How well do first-principles methods describe NdAlH6 (R-3m)?

### Lattice constant a
| source | value | notes |
|---|---|---|
| DFT (PBEsol) | 6.258 Å | calculated |
| experiment | 6.385 Å | powder, diffraction refinement |

### Lattice constant c
| source | value | notes |
|---|---|---|
| DFT (PBEsol) | 6.067 Å | calculated |
| experiment | 6.174 Å | powder, diffraction refinement |